Compound, Symmetry, System, measured, Functional, Remark, Highest optical phonon frequency at Γ [cm^-1]
tetragonal La3ZnIn2, P4/mmm, "+2.25% biaxial strain in the (001) plane, other dimensions held", -, DFT (r2SCAN), without LO-TO splitting, 105
SrAu4P2, R-3m, -, -, HISS, without LO-TO splitting, 247
Cs2AgInCl6 double perovskite, Fm-3m, -, "highest zone-centre phonon 298 cm⁻¹ (powder, Raman spectroscopy)", DFT-PBEsol, without LO-TO splitting, 276
hexagonal VGe2, P6222, on the lattice of TiGe2, -, SevenNet-l3i5 (machine-learned potential), without LO-TO splitting, 233
rhombohedral perovskite KNbO3, -, -1.5% uniaxial strain along [1-100], unstrained KNbO3 (R3m): highest zone-centre phonon 600 cm⁻¹ (A1(TO) frequency), DFT-PBEsol, without LO-TO splitting, 580
Rb2NaBeF6, Fm-3m, -, -, DFT (r2SCAN), without LO-TO splitting, 436
orthorhombic SiH3I, Cmc21, at 4 GPa, -, rVV10, without LO-TO splitting, 2262
monoclinic Y4Hf3ZrBi4, C2/m, -, -, DFT-PBEsol, without LO-TO splitting, 199